{"formula": "CaZn2AlSi", "sg": "I-4m2", "xc": "SevenNet-0 (machine-learned potential)", "average volume per atom [A^3/atom]": 18.9}
{"formula": "Y2In2S", "sg": "R-3m", "case": "biaxially strained by +2% in the (0001) plane", "xc": "DFT (PBEsol)", "remark": "without LO-TO splitting", "highest phonon wavenumber at q = 0 (without LO–TO splitting) [cm⁻¹]": 320}
{"formula": "AgInTe2", "sg": "P-4m2", "xc": "PET-OMat-S (machine-learned potential)", "formation energy per atom [eV atom⁻¹]": -0.29, "experimental value": "AgInTe2 (I-42d): formation enthalpy -115.1 kJ/mol (powder, 298 K, solid-state EMF at 420-489 K)"}
{"formula": "TiZr3SSe7", "sg": "P3m1", "case": "biaxially strained by +0.5% in the (0001) plane", "xc": "HISS+SOC", "theoretical bandgap energy [eV]": 0.92}
{"formula": "ScIrCoIn", "sg": "F-43m", "xc": "HSE06 hybrid DFT", "Poisson's ratio νH in the Hill approximation": 0.266, "isotropic aggregate VP [km/s]": 5.207, "transverse wave speed cT in a polycrystalline solid [km/s]": 2.939, "Debye characteristic temperature from elastic data [K]": 389.1}
{"formula": "B2 CoGa", "sg": "Pm-3m", "case": "+2% uniaxial strain along [001], other dimensions held", "xc": "SG4", "theoretical bandgap energy [eV]": 0.00}
{"formula": "GaAlPAs", "sg": "R3m", "case": "-1% uniaxial strain along [0001]", "xc": "HLE16", "theoretical direct band gap [eV]": 1.744}
{"formula": "CdCl2", "sg": "P4_2/mnm", "xc": "B3PW91", "theoretical direct band gap [eV]": 4.193, "experimental value": "CdCl2 (R-3m): band gap 6.4 eV (single crystal, near-normal-incidence reflectance)"}
{"formula": "WMoGe4", "sg": "C2/m", "xc": "HSE06 hybrid DFT", "theoretical bandgap energy [eV]": 0.00}
{"formula": "Fr2LuInI6", "sg": "Fm-3m", "xc": "PET-MAD-S 1.6 (machine-learned potential)", "formation energy per atom [eV atom⁻¹]": -1.58}
{"formula": "ordered Sc2In0.5Al0.5", "sg": "Amm2", "xc": "r2SCAN meta-GGA", "average volume per atom [A^3/atom]": 22.2}
{"formula": "In4PNSb2", "sg": "R3m", "xc": "DFT (PBEsol)", "DOS near EF (about ±0.2 eV) [states/eV per atom]": 0.196}
{"formula": "Hf2SnAs3", "sg": "P-4m2", "xc": "DFT (PBEsol)", "bulk modulus K [GPa]": 114}
{"formula": "K2Te5", "sg": "C2/m", "xc": "DFT (PBEsol)", "remark": "without LO-TO splitting", "highest phonon wavenumber at q = 0 (without LO–TO splitting) [cm⁻¹]": 144}
{"formula": "HfZrSnSe6", "sg": "R3", "xc": "DFT (PBEsol)", "remark": "doubtful: it includes the strain energy of another functional's geometry", "formation energy per atom [eV atom⁻¹]": -0.95}
{"formula": "Cd2HgBeS4", "sg": "Pmm2", "xc": "r2SCAN meta-GGA", "remark": "without LO-TO splitting", "highest phonon wavenumber at q = 0 (without LO–TO splitting) [cm⁻¹]": 513}
{"formula": "CuZn2GaS4", "sg": "I-42m", "xc": "r2SCAN meta-GGA", "theoretical direct band gap [eV]": 1.748}
{"formula": "ScYAl2N4", "sg": "P2/m", "xc": "DFT (PBEsol)", "formation energy per atom [eV atom⁻¹]": -1.53}
{"formula": "chalcostibite CuSbS2", "sg": "Pnma", "case": "at 4 GPa", "xc": "sX-LDA", "theoretical direct band gap [eV]": 1.694, "experimental value": "CuSbS2 (Pnma) at ambient pressure: smallest direct gap 1.45 eV (powder, diffuse reflectance)"}
{"formula": "CsHf2N3", "sg": "P-3m1", "xc": "r2SCAN meta-GGA", "remark": "without LO-TO splitting", "highest phonon wavenumber at q = 0 (without LO–TO splitting) [cm⁻¹]": 631}
{"formula": "Zr3PtPd2Al3", "sg": "P-62m", "xc": "SevenNet-0 (machine-learned potential)", "Hill-averaged shear modulus GH [GPa]": 9.49, "VRH Young's modulus [GPa]": 27.79, "elastic stiffness c11 [GPa]": 137.2, "elastic stiffness c12 [GPa]": 122.2, "elastic stiffness c13 [GPa]": 125.7, "elastic stiffness c33 [GPa]": 138.3}
{"formula": "InGaAl2P4", "sg": "P-4m2", "xc": "DFT (PBEsol)", "Hill-averaged shear modulus GH [GPa]": 42.88, "VRH Young's modulus [GPa]": 109.3, "elastic stiffness c11 [GPa]": 147.8, "elastic stiffness c12 [GPa]": 34.54, "elastic stiffness c13 [GPa]": 61.50}
{"formula": "HfW2MoSi4", "sg": "Pm", "xc": "DFT (PBEsol)", "DOS near EF (about ±0.2 eV) [states/eV per atom]": 0.448, "Hill-averaged shear modulus GH [GPa]": 108.7, "VRH Young's modulus [GPa]": 278.9, "Poisson's ratio νH in the Hill approximation": 0.282, "isotropic aggregate VP [km/s]": 5.786, "transverse wave speed cT in a polycrystalline solid [km/s]": 3.186}
{"formula": "Ga2Al3P4As", "sg": "Imm2", "case": "at 8 GPa", "xc": "r2SCAN meta-GGA", "remark": "without LO-TO splitting", "highest phonon wavenumber at q = 0 (without LO–TO splitting) [cm⁻¹]": 506}
{"formula": "Ra2LaSbO6", "sg": "R-3", "xc": "r2SCAN meta-GGA", "remark": "doubtful", "formation energy per atom [eV atom⁻¹]": -2.81}
{"formula": "Ag2CdHfS2Te2", "sg": "Fmm2", "xc": "r2SCAN meta-GGA", "hole effective mass (harmonic mean over directions) [mₑ]": 0.592}
{"formula": "In6NPSb4", "sg": "Pmm2", "xc": "DFT-LDA", "average volume per atom [A^3/atom]": 28.5}
{"formula": "cubic BN", "case": "+3.6% uniaxial strain parallel to [001]", "xc": "PBEsol+D3", "strain energy [meV/atom]": 17.55, "uniaxial stress (+ tensile, − compressive) [GPa]": 26.87}
{"formula": "InCuSb", "sg": "F-43m", "case": "on the lattice of AgCuSb", "xc": "DFT (PBEsol)", "electron-phonon coupling strength λ": 0.361, "mean free path of electrons at room temperature [nm]": 14.18}
{"formula": "Ca3MgCu2", "sg": "P4/mmm", "xc": "PET-OMat-S (machine-learned potential)", "remark": "without LO-TO splitting", "highest phonon wavenumber at q = 0 (without LO–TO splitting) [cm⁻¹]": 197}
{"formula": "SrThBr6", "sg": "R-3", "xc": "PET-OMat-S+D3(BJ) (machine-learned potential)", "average volume per atom [A^3/atom]": 36.2}
{"formula": "BiSAt", "sg": "P21/m", "case": "+4.5% uniaxial strain along [100]", "xc": "r²SCAN+D3(BJ)", "remark": "without LO-TO splitting", "highest phonon wavenumber at q = 0 (without LO–TO splitting) [cm⁻¹]": 252}